| crystal | space group | case | functional | remark | result | expt. |
|---|---|---|---|---|---|---|
| orthorhombic magnesium selenate | Pmn2_1, No. 31 | - | PBEsol | without LO-TO splitting | highest-frequency Γ mode without LO–TO splitting 921 cm-1 | - |
| triclinic AgCuCdSnSe2S2 | P1, No. 1 | - | r2SCAN | - | highest phonon frequency at q = 0 for the cell used in the calculation 310.5 cm-1; enthalpy of mixing ΔH_mix from the I-4 end members AgCuCdSnSe4 and AgCuCdSnS4 1.477 meV per atom | - |
| orthorhombic ordered Cs0.2K0.8Cl | Immm, No. 71 | in the unit cell of CsRb4Cl5 | PBEsol | - | frequency of the lowest Γ-point optical mode (negative values denote imaginary frequencies) 32.65 cm-1; average high-frequency dielectric constant 2.301; directionally averaged long-wavelength refractive index 1.517 | - |
| tetragonal ordered In0.5Ga0.5BN2 | I-42m, No. 121 | +1.6% [001] uniaxial strain | PET-OMat-S (machine-learned potential) | - | energy relative to the unstrained structure 2.376 meV per atom; uniaxial tensile stress (negative in compression) 5.204 GPa | - |
| rhombohedral Ba2PtSe | R-3m, No. 166 | - | PET-OMat-S+D3(BJ) (machine-learned potential) | - | ΔE_f -1.26 eV/atom | - |
| cubic LiLuRuH6 | F-43m, No. 216 | - | PBEsol | - | hole effective mass (harmonic mean over directions) 5.095 mₑ; Voigt–Reuss–Hill shear modulus 56.05 GPa; isotropic Young's modulus in the Voigt–Reuss–Hill (VRH) scheme 136.3 GPa; stiffness matrix element C11 152.2 GPa; stiffness matrix element C12 43.81 GPa | - |
| NbNi3 | Pmmn | +2% uniaxial strain along [010], other dimensions held | PBEsol | - | frequency of the lowest Γ-point optical mode (negative values denote imaginary frequencies) 142.8 cm-1 | - |
| triclinic Rb2ScInIBr5 | P1, No. 1 | - | r²SCAN+D3(BJ)-ATM+SOC | - | enthalpy of mixing ΔH_mix from the R-3 end members Rb2ScInI6 and Rb2ScInBr6 -3.572 meV per atom | - |
| tetragonal SrIrCoB2 | I-4m2, No. 119 | - | HSE12s | - | bulk modulus B_0 104 GPa | - |
| CuHfP2 | P4/nmm | - | HSE06 | - | theoretical band gap 0.00 eV | - |
| orthorhombic ordered Zr0.25Hf0.75C | Cmmm, No. 65 | - | SOGGA | - | DOS near E_F (about ±0.2 eV) 0.145 states/eV per atom | - |
| SrN3Cl | P21/m | - | SevenNet-0 (machine-learned potential) | - | Voigt–Reuss–Hill shear modulus 19.42 GPa; isotropic Young's modulus in the Voigt–Reuss–Hill (VRH) scheme 48.77 GPa; highest phonon frequency at q = 0 for the cell used in the calculation 2204 cm-1; Voigt-Reuss-Hill Poisson ratio ν_VRH 0.256; longitudinal sound velocity v_l (polycrystalline) 4.404 km s⁻¹; transverse sound velocity v_t of the polycrystalline aggregate 2.523 km s⁻¹ | - |
| hexagonal NbNiCuAl | P-6m2, No. 187 | - | HISS | - | theoretical band gap 0.00 eV | - |
| gray selenium | - | +3% [0001] uniaxial strain | r²SCAN+D3(BJ) | without LO-TO splitting | highest-frequency Γ mode without LO–TO splitting 227 cm-1 | unstrained Se (trigonal, P3121): highest zone-centre phonon 237 cm⁻¹ (A1 Raman) |
| Ge2As2Te5 | P-3m1 | -2.25% uniaxial strain along [11-20] | r²SCAN+rVV10 | - | frequency of the lowest Γ-point optical mode (negative values denote imaginary frequencies) -76.30 cm-1 | - |
| trigonal Hf2PtSSe5 | P3m1, No. 156 | P = 4 GPa | rev-vdW-DF2 | - | atomic volume 21.6 Å3/atom | - |
| hexagonal ordered Hg0.5Cd0.5S0.5Se0.5 | P6_3mc, No. 186 | - | BEEF-vdW | - | frequency of the lowest Γ-point optical mode (negative values denote imaginary frequencies) 18.74 cm-1 | - |
| Li2TlGaTe4 | I-4 | +2% uniaxial strain along [001], other dimensions held | r²SCAN0 | - | theoretical band gap 2.42 eV | - |
| SrPtGe2Si | I4mm | - | N12 | - | DOS near E_F (about ±0.2 eV) 0.325 states/eV per atom | - |
| cubic Ba2TiSnO6 | Fm-3m, No. 225 | - | HISS | - | theoretical band gap 5.31 eV | - |
| Mg2Cd2Hg2Te3S3 | C2 | - | WC | doubtful: it includes the strain energy of another functional's geometry | enthalpy of mixing ΔH_mix from the Imm2 end members MgCdHgS3 and MgCdHgTe3 19.10 meV per atom | - |
| tetragonal SrAuCuGe2 | I-4m2, No. 119 | +0.75% equibiaxial strain in (001) | PET-OMat-S (machine-learned potential) | - | frequency of the lowest Γ-point optical mode (negative values denote imaginary frequencies) 22.61 cm-1 | - |
| AgNiO2 | C2/m | - | r2SCAN | - | atomic volume 10.7 Å3/atom | AgNiO2 (R-3m): volume 11.45 Å³/atom (diffraction) |
| orthorhombic RuPtAgAl3 | Amm2, No. 38 | - | BLYP | - | atomic volume 16.0 Å3/atom | - |